rev-vdW-DF2 gives rhombohedral GeSiTe3 (space group R3, No. 146) a magnetization M of 0.00 μB per atom.
r2SCAN+rVV10 predicts that trigonal Al3YCl12 (space group P3112, No. 151) has a theoretical band gap of 4.55 eV.
DFT (r2SCAN) gives CaTiGeO5 (space group C2/c) a crystal density of 4.13 g/cm³, an energy relative to competing phases of -16 meV atom⁻¹ and an atomisation energy per atom of 5.97 eV/atom.
HSEsol predicts that trigonal Ga4CaBaO8 (space group P-31m, No. 162) has a theoretical minimum direct energy gap of 4.62 eV, a crystal density of 5.18 g/cm³ and an energy relative to competing phases of -3 meV atom⁻¹.
r2SCAN0, of the electrons alone, at long wavelengths gives monoclinic Ca2Li3SbO6 (space group C2/m, No. 12) a birefringence δ of 0.077 and a RI of 1.725.
r2SCAN+rVV10 predicts that monoclinic HgTeI (space group C2/m, No. 12) has an E_f of -0.23 eV/atom.
r2SCAN+rVV10 with the gap of VASP's G₀W₀@r2SCAN, with independent particles gives orthorhombic CuBa2O3 (space group Immm, No. 71) (gap: G0W0, wavelength: 248, period: 100, width: 30, height: 150) a Re(ñ) of the film at 248 nm of 2.26 and a film extinction coefficient at 248 nm of 0.70.
Eliashberg theory (on r2SCAN's linear response, with PBEsol's spin-orbit correction) predicts that C15 W2Hf has a Sommerfeld coefficient γ (r2SCAN, SOC-corrected where applicable) of 3.08 mJ/(mol K²), an anisotropic Migdal–Eliashberg critical temperature Tc (r²SCAN, SOC-corrected where applicable) of 0.0 K, an electron-phonon coupling strength from r²SCAN with any correction for spin-orbit interaction of 0.19, an isotropic Eliashberg Tc (r2SCAN, SOC-corrected where applicable) of 0.0 K, a λ⟨ω²⟩ of 65.9 meV² and an ω_log (r2SCAN, with any SOC correction) of 17.4 meV.
DFT (r2SCAN) gives orthorhombic Pd2NiTe2 (space group Ibam, No. 72) a crystal density of 9.37 g/cm³, an energy relative to competing phases of 21 meV atom⁻¹, an atomisation energy per atom of 3.78 eV/atom and a Fermi-level density of states of 0.52 per eV per atom.
Experiment gives Sr2RuO4 (I4/mmm) a volume of 13.60 Å³/atom (diffraction). DFT (r2SCAN) predicts that layered perovskite SRO214 has a volume per atom of 13.7 Å3/atom.
AMSET without the carriers' screening of phonons (r2SCAN's bands fitted to HSE06's, with spin-orbit coupling) gives tetragonal ZnAg2SiTe4 (space group I-4, No. 82) a relative contribution of polar optical phonons to hole scattering in the pure crystal at 600 K of 92 %, a thermoelectric power factor (PF) anisotropy ratio, best/worst axis, with hole doping optimized for the best axis (AMSET, T = 600 K) of 1.2, a maximum p-type power factor along the best axis at 600 K from AMSET of 18.2 μW/(cm K²), a σ (p = 10¹⁹ cm⁻³, 600 K, AMSET) of 55 S/cm and an AMSET-calculated mobility at 600 K for a hole concentration of 10¹⁹ cm⁻³ of 34 cm² V⁻¹ s⁻¹.
DFT (r2SCAN) gives NbO(PO4) (space group Cc) a B0 of 67 GPa.
r2SCAN+rVV10 with independent particles and HSE06's gap predicts that cubic CdMg3Se4 (space group P-43m, No. 215) has an Abbe number (νd) of 13.8.
r2SCAN with independent particles and HSE06's gap, where absorption reaches 1 per μm predicts that Al4C2SeS (space group P3m1) (remark: by direct transitions alone, 0.75 eV above the indirect gap) has a photon energy at α = 1 × 10⁴ cm⁻¹ of 4.01 eV.
DFT (r2SCAN) predicts that monoclinic AuCa3Ge3 (space group C2/m, No. 12) has a magnetization M of 0.00 μB per atom.
r2SCAN with the gap of G₀W₀@r2SCAN, with independent particles predicts that rhombohedral Al4C3 (space group R-3m) (gap: G0W0, wavelength: 248, period: 100, width: 30, height: 150) has a Re(ñ) of the film at 248 nm of 3.69 and a film extinction coefficient at 248 nm of 0.58.
DFT (r2SCAN) predicts that the (100) surface of CaAs2P (space group P-1) has a γ_surf of 0.42 J/m2.
DFT (r2SCAN) gives tetragonal GdCsS4 (space group P4/nbm, No. 125) an E_f of -1.42 eV/atom.
In the lab, TiO(SO4) (phase not stated) shows a formation enthalpy of -1637 kJ/mol (298 K). DFT (r2SCAN) predicts that TiO(SO4) (space group Pnma) has an E_f of -2.21 eV/atom.
hybrid DFT (HSE06) predicts that CuHg2AlSe4 (space group I-4) has a theoretical minimum direct energy gap of 0.88 eV.
DFT (r2SCAN) predicts that Zn3BeO4 (space group I-42m) has an E_f of -1.93 eV/atom.
DFT (r2SCAN) gives orthorhombic Sr3SiO (space group Pnma, No. 62) a lattice thermal conductivity κa at 300 K from r2SCAN BTE calculations of 2.59 W/(m·K), a r2SCAN lattice thermal conductivity κL in the b direction at 300 K from the phonon Boltzmann equation of 2.72 W/(m·K), a κL along c at 300 K (r2SCAN-BTE) of 2.74 W/(m·K), a mean free path above which phonons carry half of the heat at 300 K (Boltzmann transport, r²SCAN) of 7.9 nm, an average LTC at 300 K excluding isotope scattering, from r2SCAN Boltzmann transport calculations of 2.70 W/(m·K) and a 4-phonon to total scattering rate ratio for heat-carrying modes (phonon BTE, r2SCAN, 300 K) of 12.5 %.
r2SCAN+rVV10 predicts that rhombohedral Ca2AsCl (space group R-3m, No. 166) has a crystal density of 3.03 g/cm³, an energy relative to competing phases of 34 meV atom⁻¹ and an atomisation energy per atom of 4.15 eV/atom.
hybrid DFT (HSE06) predicts that tetragonal ZnCa4O5 (space group I4, No. 79) has a HSE06 Fermi surface complexity factor for electrons of 1, a HSE06 electron effective mass along the lightest direction of 0.42 mₑ, a maximum eigenvalue of the electron effective mass tensor at the HSE06 level of 0.44 mₑ, a min[E_CB2(k) − E_CB1(k)] for k near the CBM (HSE06) of 2.22 eV, an assured HSE06 conduction-band complexity factor of 1 and an assured DOS mass md* for electrons from HSE06 of 0.42 mₑ.
DFT (r2SCAN) predicts that orthorhombic AlCo6Fe5 (space group Immm, No. 71) has an E_f of -0.28 eV/atom.
hybrid DFT (HSE06) predicts that trigonal Mg2SrN2 (space group P-3m1, No. 164) has a phonon thermal conductivity in the direction of highest conductivity at 300 K from HSE06 Boltzmann transport calculations of 12.12 W/(m·K).
DFT (r2SCAN) gives TaNb3C4 (space group Cmmm) a hyperbolic bandwidth of 0.00 eV, a C* of 15, a CIE 1976 lightness (L*) of 72, a color coordinate a* of 3, a CIE b* of 14.6 and a smallest principal plasma frequency ħω_p of 6.82 eV.
hybrid DFT (HSE06) predicts that Ag2MnSiSe4 (space group Pmn21) has a strongest IR peak position in HSE06 of 395 cm⁻¹, a HSE06 integrated intensity of the strongest infrared band of 344 km/mol per formula unit, a ΣI_IR/V (all modes, HSE06) of 7.70 km/mol per Å³, a HSE06 IR intensity ratio I_max/ΣI of 22 % and a highest Γ-point phonon frequency without LO–TO splitting (HSE06) of 432 cm⁻¹.
r2SCAN+rVV10 gives tetragonal CdNa8 (space group I4/mmm, No. 139) a B0 of 10 GPa.
hybrid DFT (HSE06) gives monoclinic ZnSiAsP (space group Cc, No. 9) a theoretical minimum direct energy gap of 1.81 eV.
hybrid DFT (HSE06) gives cubic Mo4GaS8 a theoretical band gap of 0.84 eV.
Boltzmann equation in r2SCAN+rVV10, with Al's mass set to 69.7 predicts that Al2Ge4O10(O2) (space group P-1) (temperature: 300, grain: 20, mass of: Al, mass: 69.7) has a κl,avg (300 K, BTE, r2SCAN, mass of one element modified) of 14.10 W/(m·K), a r2SCAN Boltzmann-transport lattice thermal conductivity κl along the best-conducting direction at 300 K after mass substitution on one element of 21.83 W/(m·K), a κ_lat along the lowest-conductivity axis (T = 300 K, BTE, r²SCAN, mass of one atomic species changed) of 3.71 W/(m·K), a κ_lat anisotropy ratio (max/min) at 300 K from the r2SCAN phonon BTE with mass substitution on a single element of 5.88, an orientationally averaged lattice thermal conductivity κl at 300 K with monoisotopic elements and mass substitution on one species (Peierls–Boltzmann equation, r2SCAN) of 14.33 W/(m·K) and a mean relative phonon linewidth at 300 K (BTE, r2SCAN, one element's mass changed) of 1.27 %.